Calculated properties

1. In3P2As [Pmm2]: HSE06 theoretical smallest valence-to-conduction band gap at the same k-point 1.046 eV
2. In3Al2P5 [R3m]: HSE06 theoretical smallest valence-to-conduction band gap at the same k-point 2.046 eV, hole eff. mass (directional harmonic avg.) 0.285 m_e; vs measured: In3Al2P5 (alloy, P63mc): band gap = 2.23 eV (nanostructure, 300 K, photoluminescence)